Simulation summary

At the DFT-r2SCAN level, TlCa3N (Pm-3m) shows a crystallographic density Dx of 4.73 g cm⁻³, an energy relative to competing phases of 27 meV atom⁻¹, an E_coh per atom of 3.39 eV atom⁻¹ and a D(EF) of 0.55 per eV per atom.
At the DFT-r2SCAN level, the (0 1 0) face of Tl4SiS4 (Cc) shows an E_surf of 0.16 J/m².
According to DFT-r2SCAN, Al2GaMn (I4/mmm) has a shear modulus μ of 54 GPa and an E of 135 GPa.
At the a second structure type level, BiZnRb (P6_3/mmc) (type: half-Heusler) shows a volume change on transformation to the half-Heusler structure of -10.6 % and a calculated Kohn–Sham gap change on transformation to the half-Heusler phase of 0.00 eV.
At the G0W0 with spin-orbit coupling level, SnGa2GeSe6 (Fdd2) shows a calculated band gap Eg of 1.64 eV. Experiment gives SnGa2GeSe6 (orthorhombic) a band gap of 1.98 eV.
At the DFT-r2SCAN level, Pt2Rh2Re (C2/m) shows a heat of formation of -0.11 eV atom⁻¹.
At the DFT-HSE06 level, TbCrO3 (Pnma) (remark: 4f levels left out) shows a calculated band gap Eg of 4.42 eV. In the lab, it shows an optical gap of 3.27 eV (from a Tauc plot for a direct gap, at an unstated temperature, by diffuse reflectance, on a powder).
According to DFT-r2SCAN, the (100) surface of Mg6Ni16As7 (Fm-3m) (no spin) has an E_surf of 1.38 J/m².
According to DFT-HSE06, TaCu2LiSe4 (P-42m) has a calculated Eg (direct) of 2.80 eV.
At the DFT-r2SCAN level, BiRh3Mg2 (P-3m1) shows a shear modulus μ of 61 GPa and an E of 160 GPa.
According to DFT-r2SCAN, AlCo4Fe3 (P4/mmm) has a r²SCAN-calculated μ_0M_s of 1.90 T.
According to DFT-r2SCAN, half-Heusler CdLiAs (F-43m) has a crystallographic density Dx of 5.21 g cm⁻³, an energy relative to competing phases of -73 meV atom⁻¹ and an E_coh per atom of 2.43 eV atom⁻¹.
At the DFT-r2SCAN level, CsCl-type GaIr (Pm-3m) shows a shear modulus μ of 69 GPa and an E of 188 GPa.
According to DFT-r2SCAN, the (1 3 0) face of Zr21S8 (I4/m) has an E_surf of 1.62 J/m².
According to rev-vdW-DF2, InAsS3 (Cmc2_1) has a net spin moment of 0.00 μB/atom.
According to the RPA on formation and cohesion (on r2SCAN's orbitals), Sn7Ir5 (I4mm) (remark: from white Sn) has a RPA formation energy of -0.367 eV atom⁻¹.